Compound  Space group  System  Theory  Remark  Result  measured
BaAlZn2  Fm-3m, #225  -  PBEsol  -  average Fermi velocity 8.650 10⁵ m/s; elastic stiffness c11 76.15 GPa; elastic stiffness c12 28.42 GPa; elastic stiffness c44 -0.94 GPa; direction-averaged Drude plasma frequency 5.992 eV; orientationally averaged ρλ figure of merit 11.79 10⁻¹⁶ Ω m²  -
CsSrAs  P4/nmm, #129  -  r²SCAN  -  directional harmonic mean hole mass ⟨1/mh*⟩⁻¹ 1.027 m_e  -
InAl3As3Bi  P3m1  -  LAK  -  mean atomic volume 27.5 Å³ per atom  -
CaTiNiAs2  I-4m2  -  PBEsol  without LO-TO splitting  highest Γ-point phonon frequency 327 cm-1  -
AgCd2GaSe4  I-4  -  PBEsol  -  E_f -0.48 eV/atom  -
monoclinic BaPbO3  -  with the lattice vectors of SrPbO3  DSH  -  calculated lowest direct band-gap energy E_dir 3.813 eV  -
LaAgSeS  P3m1, #156  -  r²SCAN  -  electron effective mass 0.49 m_e  -
Mg3Cu3S4Te2  P3m1, #156  external pressure of 2 GPa  r²SCAN  -  unit cell dimension a 3.857 Å; unit-cell parameter c 20.26 Å; ρ_calc 4.116 g/cm3; average nearest-neighbor distance 2.367 Å; shortest center-to-vertex distance in the S coordination polyhedron 2.249 Å; first-shell S bond distance (max.) 2.368 Å  -
AgTlI2  I4/mcm  -  DD-r2SCANH  -  calculated lowest direct band-gap energy E_dir 2.768 eV  -
Na2InGaTe4  I-42m, #121  -  LDA  without LO-TO splitting  highest Γ-point phonon frequency 223 cm-1  -
cubic BaCl2  Fm-3m  -  MS0  -  mean atomic volume 33.2 Å³ per atom  volume = 32.95 Å³/atom (diffraction)
Rh2Ga2Sn  P-3m1, #164  -  HSE06  -  mean atomic volume 16.8 Å³ per atom  -